## In2Se5 (space group C2/m)
HSE06 results
computed smallest direct gap: 1.77 eV

## Mg2ZnTe3 (space group Cc)
HSE06 results
computed smallest direct gap: 2.93 eV

## Zr6RaO13 (space group P-1)
r2SCANh results
computed smallest direct gap: 5.40 eV
computed band gap in the presence of spin-orbit coupling: 5.34 eV
volumetric mass density: 5.80 g/cc
energy above the lowest-energy combination of other phases: 75 meV per atom

## MoGd2O6 (space group C2/c)
HSE06 results
computed smallest direct gap: 3.46 eV
computed band gap in the presence of spin-orbit coupling: 3.45 eV
experimental value: band gap 3.28 eV (powder, absorption edge from reflection spectrum)

## LiTl(CN)4 (space group P-43m)
HSE06 results
computed smallest direct gap: 6.14 eV
volumetric mass density: 2.11 g/cc
energy above the lowest-energy combination of other phases: 746 meV per atom

## MgCuAgSiTe4 (space group I-4)
HSE06+D3 results
computed smallest direct gap: 1.67 eV
volumetric mass density: 5.44 g/cc

## NdBi3O4Cl4 (space group Pmm2)
HSE06 results
remark: 4f levels left out
computed smallest direct gap: 3.68 eV

## Hg3ZnSe4 (space group I-42m)
HSE06 results
computed smallest direct gap: 0.39 eV

## In3CdAsTe4 (space group P1)
HSE06 results
computed smallest direct gap: 1.35 eV
volumetric mass density: 5.58 g/cc
energy above the lowest-energy combination of other phases: 9 meV per atom

## PrTl3S3 (space group P2_1/m)
HSE06 results
remark: 4f levels left out
computed smallest direct gap: 2.21 eV
computed band gap in the presence of spin-orbit coupling: 1.97 eV

## GaMg2AgSe4 (space group I-42m)
HSE06 results
computed smallest direct gap: 2.53 eV

## trizinc diarsenate (Zn3(AsO4)2) (space group P2_1/c)
HSE06 results
computed smallest direct gap: 4.25 eV

## hafnium(IV) silicate (HfSiO4) (space group Cmmm)
HSE06 results
computed smallest direct gap: 3.52 eV

## CdCu2SiTeS3 (space group Pmn2_1)
HSE06 results
computed smallest direct gap: 1.72 eV

## Ti2Hg3O7 (space group Cmc2_1)
HSE06 results
computed smallest direct gap: 2.15 eV
computed band gap in the presence of spin-orbit coupling: 2.12 eV

## Cd2Ge2As3P (space group C2)
HSE06 results
computed smallest direct gap: 0.74 eV